formula & symmetry & case & functional & result & lab value \\
\hline
Ge1 N8 Si5 & Pm, no. 6 & C_N (site 6 of 8), 1 in 16 & PBE0@PBE & calculated max. energy gap near EF 3.067 eV; calculated energy separation between the highest filled and lowest empty states 2.579 eV; net magnetic moment of the simulation cell (spin only) 1 Bohr magnetons; largest on-site spin moment 0.224 Bohr magnetons & - \\
Cl6 Cs1 Pd1 Rb1 & F-43m, no. 216 & Vac_Rb^0, 36-atom cell & DFT (r2SCAN) & calculated max. energy gap near EF 1.508 eV; calculated energy separation between the highest filled and lowest empty states 0.000 eV & - \\
Ge5 N8 Si1 & Pm, no. 6 & - & DFT (r2SCAN) & calculated max. energy gap near EF 3.006 eV; calculated energy separation between the highest filled and lowest empty states 3.006 eV & - \\
HfSn3O8 & C222 & N substituting for O (site 3 of 3), 12.5% N & B3LYP & calculated max. energy gap near EF 3.136 eV; calculated energy separation between the highest filled and lowest empty states 3.136 eV; net magnetic moment of the simulation cell (spin only) 1 Bohr magnetons; largest on-site spin moment 0.626 Bohr magnetons & - \\
O3 Sr1 Ti1 & Cm, no. 8 & vanadium replacing Ti, under +0.75% of biaxial strain in the (11-20) plane, 25% V & DFT-PBE & calculated max. energy gap near EF 1.081 eV; calculated energy separation between the highest filled and lowest empty states 0.022 eV & O3 Sr1 Ti1 (perovskite): band gap 3.2 eV (n-type anode, band-gap light photon energy) \\
Lu1 O8 Sc1 Ta2 & C2, no. 5 & Vac_Ta^0 (site 1 of 2), 24-atom cell & HSEsol & calculated max. energy gap near EF 2.852 eV; calculated energy separation between the highest filled and lowest empty states 0.231 eV; net magnetic moment of the simulation cell (spin only) 5 Bohr magnetons; largest on-site spin moment 1.140 Bohr magnetons & - \\
Ga1 In1 Se1 Te1 & P3m1, no. 156 & - & hybrid DFT (HSE06) & calculated max. energy gap near EF 0.441 eV; calculated energy separation between the highest filled and lowest empty states 0.441 eV & - \\
Mo1 S4 W1 & R3m, no. 160 & - & hybrid DFT (HSE06) & calculated max. energy gap near EF 1.341 eV; calculated energy separation between the highest filled and lowest empty states 1.341 eV & Mo0.5W0.5S2 (R3m): optical gap 1.87 eV (nanostructure, 1 layer, 295 K, reflectance contrast) \\
Bi1 Ge1 Sb1 Te4 & R3m, no. 160 & Bi_Sb^0, 28-atom cell & DFT (LDA) & calculated max. energy gap near EF 0.335 eV; calculated energy separation between the highest filled and lowest empty states 0.335 eV & undoped Bi1 Ge1 Sb1 Te4 (trigonal, R-3m): band gap 0.2 eV \\
Ge3Si3N8 & C2 & Al substituting for Si (site 1 of 2), 1 in 6 & DFT (r2SCAN) & calculated max. energy gap near EF 2.900 eV; calculated energy separation between the highest filled and lowest empty states 0.000 eV & - \\
β-Y2Si2O7 & C2/m, no. 12 & Al_Si, 16.7% Al & DFT-PBEsol & calculated max. energy gap near EF 4.736 eV; calculated energy separation between the highest filled and lowest empty states 0.054 eV & - \\
As1 Ga2 In1 P2 & Cm, no. 8 & Vac_Ga^0, 30-atom cell & DFT (r2SCAN) & calculated max. energy gap near EF 1.171 eV; calculated energy separation between the highest filled and lowest empty states 0.000 eV & - \\
InSbSeTe2 & R3m & - & PBE+D3 & calculated max. energy gap near EF 0.370 eV; calculated energy separation between the highest filled and lowest empty states 0.370 eV & - \\
C6 Si5 Sn1 & P3m1, no. 156 & C_i^0, 36-atom cell & r²SCAN0 & calculated max. energy gap near EF 2.351 eV; calculated energy separation between the highest filled and lowest empty states 2.351 eV; net magnetic moment of the simulation cell (spin only) 2 Bohr magnetons; largest on-site spin moment 0.421 Bohr magnetons & - \\
HfZrO4 & Pc & neutral Hf-on-Zr antisite, 24-atom cell & DFT-PBE & calculated max. energy gap near EF 4.046 eV; calculated energy separation between the highest filled and lowest empty states 4.046 eV & - \\
S8 Sn3 Zr1 & R-3m, no. 166 & Cl_S (next to 3 Sn), 1 in 32 & PBE0 & calculated max. energy gap near EF 1.252 eV; calculated energy separation between the highest filled and lowest empty states 0.576 eV; net magnetic moment of the simulation cell (spin only) 1 Bohr magnetons; largest on-site spin moment 0.052 Bohr magnetons & - \\